Benchmark for cubic Sc2O3

Bulk modulus: calculated: PET-MAD, Reuss's bound at 300 K, on a structure that the potential relaxed and DFT didn't 164 GPa; r2SCAN+D4 185 GPa; r2SCAN, Reuss's bound at 300 K 175 GPa; PET-OMAD, Reuss's bound at 300 K, on a structure that the potential relaxed and DFT didn't 167 GPa; r2SCAN0 192 GPa; PBE 167 GPa; AM05 176 GPa; HSE06 183 GPa; HSEsol 193 GPa; PBE0 184 GPa; SCAN 185 GPa; r2SCAN 182 GPa; LDA 194 GPa; PBEsol 179 GPa | expt.: 154 GPa; 189 GPa (powder, equation of state); 188 GPa (isothermal); 198 GPa (single crystal, equation of state)
Band gap: calculated: an optimally tuned hybrid, on the r2SCAN structure 6.45 eV; vdW-DF-cx 3.89 eV; GW (G0W0 from r2SCAN) 6.48 eV; r2SCAN 4.44 eV; HSE06 5.69 eV; PBE0 6.47 eV; r2SCANh, on the r2SCAN structure 5.38 eV; PBEsol 3.83 eV; QSGW, on the r2SCAN structure 7.90 eV; G0W0 from r2SCAN, on the r2SCAN structure 6.50 eV; optB88-vdW 3.89 eV; HSE06 with spin-orbit coupling, on the r2SCAN structure 5.68 eV; LDA 3.77 eV; mBJ, on the r2SCAN structure 5.03 eV | expt.: 6.0 eV (cubic)
Lattice thermal conductivity at 300 K: calculated: Boltzmann equation in the hybrid HSE06, by the Boltzmann equation in HSE06 14.22 W/(m K); Boltzmann equation in the hybrid HSE06 14.25 W/(m K); Boltzmann equation in r2SCAN 14.2 W/(m K); r2SCAN 14 W/(m K); Boltzmann equation in PBEsol 13.19 W/(m K) | expt.: 18 W/(m K) (thermal conductivity, single crystal, undoped); 16.5 W/(m K) (thermal conductivity, undoped); 17 W/(m K) (thermal conductivity, bixbyite, 298 K)